Calculated properties

Within Boltzmann equation in r2SCAN, BCu₂GaSe₄ (I4̄) (temperature: 300) is found to have a mean lattice thermal conductivity in r2SCAN at 300 K of 5.5 W/(m K), a lattice thermal conductivity in its worst direction at 300 K by the Boltzmann equation in r2SCAN of 5.25 W/(m K), a ratio of the best direction's lattice thermal conductivity to the worst's at 300 K by the Boltzmann equation in r2SCAN of 1.13, a mean width of the phonons, as a share of their frequency, at 300 K by the Boltzmann equation in r2SCAN of 1.87 % and a share of the lattice thermal conductivity that is tunnelling between modes at 300 K by the Boltzmann equation in r2SCAN of 2.34 %.
ordered TbGe₀.₅Si₀.₅H (Amm2) was studied in DFT-PBEsol, where its volume equals 14.8 Å³/atom.
Within r2SCAN, with a whole hole, NbNi₂Zn (Fm3̄m) (element: Ni, hole: whole) is found to have a first inflection of the Ni K edge with a whole hole of 8340.6 eV, a first peak of the Ni K edge with a whole hole of 8357.6 eV, a cross-section at the first peak of the Ni K edge with a whole hole of 0.0285 Mb and a tallest peak of the Ni K edge with a whole hole of 8357.6 eV.
BeO₃Zr (R3̄c) was studied in DFT-r2SCAN, where its shear modulus equals 101 GPa and its Young's modulus equals 261 GPa.
Within r2SCAN+rVV10, Ag₃PSe₄ (P4̄3m) (nonmagnetic calculation) is found to have a calculated band gap of 0.00 eV.
Within DFT-r2SCAN, Sc₃Se₄ (R3̄m) (spin-orbit: if heavy) is found to have a resistivity at 300 K of a square wire 8 nm wide in r2SCAN, with any correction for spin-orbit coupling of 100.9 μΩ cm.
AgGe₂SbTe₄ (R3m) was studied in r2SCAN+rVV10, where its density equals 6.74 g/cm³, its energy above competing phases equals 34 meV/atom and its cohesive energy equals 3.07 eV/atom.
the CHfNTa(101̄0) surface (P3̄m1) was studied in DFT-r2SCAN, where its surface energy equals 2.31 J/m2.
Within DFT-HSE06, O₆ScY₃ (R3̄) is found to have a lattice thermal conductivity in its best direction at 300 K by the Boltzmann equation in HSE06 of 12.59 W/(m K).
Within DFT-PBEsol, AsIn₈O₈ (Fm3̄m) is found to have a density of 6.39 g/cm³, an energy above competing phases of 181 meV/atom and a states at Fermi level of 0.38 per eV per atom.
In the lab, SrB2O4 (Pbcn) shows a volume of 12.26 Å³/atom (293 K, diffraction). SrB2O4 (R-3c) was studied in r2SCAN+rVV10, where its volume equals 12.1 Å³/atom.
Li2Cu7V3Te12 (Cmm2) was studied in r2SCANh, where its volume equals 26.7 Å³/atom.
AlC₂Ta (R3̄m) was studied in DFT-PBEsol, where its shear modulus equals 151 GPa and its Young's modulus equals 381 GPa.
Within DFT-r2SCAN, Zr2TiPd (Cmcm) is found to have a shear modulus of 35 GPa and a Young's modulus of 94 GPa.
B₄Cr₃SiV (Imm2) was studied in DFT-r2SCAN, where its net moment equals 0.00 μB/atom.
Within strained cells' levels (r2SCAN, without spin-orbit coupling), O₂Ti(B) (C2/m) (temperature: 300, bands: hse06, carriers: holes, doping: 19) is found to have a holes' deformation potential of 1.8 eV.